{"formula": "Na2ZnSnTe4", "sg": "I-4", "xc": "r²SCAN", "calculated band gap [eV]": 1.59}
{"formula": "tetragonal BeHg4Te5 (beryllium mercury telluride)", "sg": "I-4", "xc": "PET-OMat-S (machine-learned potential)", "formation energy [eV/atom]": -0.19}
{"formula": "monoclinic CuGaTe2 (copper gallium telluride)", "sg": "Pm", "case": "+1.6% equibiaxial strain in (001), other strain components zero", "xc": "HSE06+D3(BJ)", "calculated band gap [eV]": 0.67, "lab value": "unstrained CuGaTe2 (phase not stated): band gap 1.23 eV (298 K, direct)"}
{"formula": "rhombohedral FeCuS3 (iron copper sulfide)", "sg": "R-3", "xc": "LDA", "density of states within about 0.2 eV of the Fermi level [states/eV per atom]": 0.978, "largest spin moment on one atom [μB]": 0.000}
{"formula": "monoclinic HfZrS2Se2", "sg": "Cm", "xc": "rVV10", "volume [Å³/atom]": 24.4}
{"formula": "triclinic C18H14O2Se2", "sg": "P-1", "case": "(010)-plane biaxial strain: +1.5%", "xc": "r2SCAN+rVV10+SOC", "remark": "doubtful", "mean electron effective mass [m_e]": 1.26}
{"formula": "Mn2FePtPd2", "sg": "P4mm", "xc": "PBEsol", "remark": "not the ground state", "net magnetic moment [μB/atom]": 1.99}
{"formula": "triclinic C16H4F6As2S2", "sg": "P-1", "xc": "r2SCAN+D3(BJ)", "calculated band gap [eV]": 1.22}
{"formula": "hexagonal CsNbS2 (cesium niobium sulfide)", "sg": "P-6m2", "xc": "PBEsol", "bulk modulus [GPa]": 76}
{"formula": "tetragonal GdAgOSe", "sg": "P4/nmm", "case": "(001)-plane biaxial strain: +1.5%", "xc": "PBEsol", "largest spin moment on one atom [μB]": 6.770, "energy relative to the unstrained cell [meV/atom]": 3.790, "mean in-plane stress, positive in tension [GPa]": 2.282}
{"formula": "tetragonal Ta-Ti-Fe compound TaTi5Fe2", "sg": "P-4m2", "xc": "PET-OMat-S (machine-learned potential)", "remark": "doubtful: the cell is unstable against strain in DFT", "elastic constant C11 [GPa]": 189.8, "elastic constant C12 [GPa]": 116.8, "elastic constant C13 [GPa]": 117.6, "elastic constant C33 [GPa]": 208.7, "elastic constant C44 [GPa]": 17.29}
{"formula": "tetragonal Ti-W-Ru compound Ti5WRu4", "sg": "P4/mmm", "case": "at the lattice parameters of V5WRu4", "xc": "PBEsol", "calculated band gap [eV]": 0.00}
{"formula": "tetragonal Ta4CO2N", "sg": "P4/mmm", "xc": "MACE-MPA-0 (machine-learned potential)", "remark": "doubtful: it relaxed to a cell whose proportions differ from the given one's by over 8%", "formation energy [eV/atom]": -1.19}
{"formula": "tetragonal Sc2Ti2CdSb (scandium titanium cadmium antimonide)", "sg": "I4mm", "xc": "BLYP", "density of states within about 0.2 eV of the Fermi level [states/eV per atom]": 1.628, "spin polarisation near the Fermi level [%]": -4.63, "largest spin moment on one atom [μB]": 0.485}
{"formula": "LiAgMoO4", "sg": "I-4", "xc": "PBEsol+U", "calculated band gap [eV]": 2.73}
{"formula": "orthorhombic Nb-Cd compound Nb5Cd", "sg": "Cmmm", "xc": "r²SCAN", "volume [Å³/atom]": 18.3}
{"formula": "trigonal In3NAs2", "sg": "P3m1", "xc": "r²SCAN", "volume [Å³/atom]": 23.9}
{"formula": "monoclinic In6O3N2", "sg": "C2/m", "xc": "r²SCAN", "mean distance from the In site to its 5 nearest neighbours [Å]": 2.454}
{"formula": "cubic Zr-Ga compound Zr3Ga", "sg": "Pm-3m", "xc": "MVS", "density of states within about 0.2 eV of the Fermi level [states/eV per atom]": 0.710, "mean Fermi velocity [10⁵ m/s]": 3.543}
{"formula": "RuCo2NiAl2", "sg": "P3m1", "xc": "r2SCAN+SOC", "density of states within about 0.2 eV of the Fermi level [states/eV per atom]": 0.575, "largest spin moment on one atom [μB]": 1.214, "largest orbital moment on one atom, in size [μB]": 0.058}
{"formula": "hexagonal Ba-Rh-Sn compound BaRh3Sn2", "sg": "P6/mmm", "xc": "PBEsol", "elastic constant C33 [GPa]": 249.4, "elastic constant C44 [GPa]": 72.33, "Poisson's ratio (Hill average)": 0.274, "longitudinal speed of sound in a polycrystal [km/s]": 4.682, "transverse speed of sound in a polycrystal [km/s]": 2.613, "elastic Debye temperature [K]": 316.2}
{"formula": "ZrV2Se4Te2", "sg": "P3m1", "case": "no spin", "xc": "LDA", "density of states within about 0.4 eV of the Fermi level [states/eV per atom]": 0.764}
{"formula": "tetragonal CH4N2O", "sg": "P-42_1m", "case": "3 GPa", "xc": "PBEsol+D3(BJ)", "mean electron effective mass [m_e]": 1.86}
{"formula": "Y2Pt4In3", "sg": "P-3m1", "xc": "r2SCAN-L", "density of states within about 0.2 eV of the Fermi level [states/eV per atom]": 0.465}
{"formula": "TiCl3 (titanium chloride)", "case": "isolated sheet, +2% uniaxial strain along the shortest lattice vector", "xc": "PBEsol", "largest spin moment on one atom [μB]": 0.000}
{"formula": "monoclinic C2HgN2Se2", "sg": "C2/m", "case": "1 GPa", "xc": "HSE06+D3", "lattice constant a [Å]": 11.11, "lattice constant b [Å]": 4.049, "lattice constant c [Å]": 6.597, "density [g/cm³]": 4.610, "mean distance to the nearest neighbour [Å]": 1.539, "shortest distance from C to its first shell of neighbours [Å]": 1.164}
{"formula": "rhombohedral Bi2Te3", "sg": "R-3m", "case": "+0.8% uniaxial strain along [0001]", "xc": "GFN1-xTB (tight binding)", "energy relative to the unstrained cell [meV/atom]": 0.164, "uniaxial stress, positive in tension [GPa]": 0.209}
{"formula": "orthorhombic Sr-Au-Ag compound Sr2Au3Ag4", "sg": "Fmmm", "xc": "HISS", "calculated band gap [eV]": 0.00}
{"formula": "MoSe2", "sg": "P-6m2", "case": "at 4 GPa", "xc": "SOGGA11", "mean electron effective mass [m_e]": 0.53, "lab value": "MoSe2 (1H monolayer, P63/mmc): electron mass 0.8 m_e (monolayer, temperature dependence of Shubnikov-de Haas oscillation amplitude)"}
{"formula": "hexagonal Zr6PtSe2 (zirconium platinum selenide)", "sg": "P-62m", "xc": "PBEsol", "formation energy [eV/atom]": -0.90}
{"formula": "orthorhombic Fe14AlGe (iron aluminum germanide)", "sg": "Cmmm", "xc": "HSE06", "calculated band gap [eV]": 0.00}
{"formula": "triclinic Pt4Ge (platinum germanide)", "sg": "P-1", "xc": "PBEsol", "volume [Å³/atom]": 15.1}